First-principles data

compound & symmetry & theory & result & experimental value \\
\hline
β-tin silicon & - & PET-OMat-S (machine-learned potential) & mean atomic volume 15.3 Å³ per atom & Si (Fd-3m): volume = 20.02 Å³/atom (300 K, diffraction) \\
NbSiC2 & No. 156 & MACE-MPA-0 (machine-learned potential) & E_form -0.03 eV atom⁻¹ & - \\
Hg3Ba & No. 221 & DFT (PBEsol) & mean atomic volume 29.2 Å³ per atom & - \\
FeNbSe4 & Cm & PBE+D3(BJ) & mean atomic volume 19.6 Å³ per atom & - \\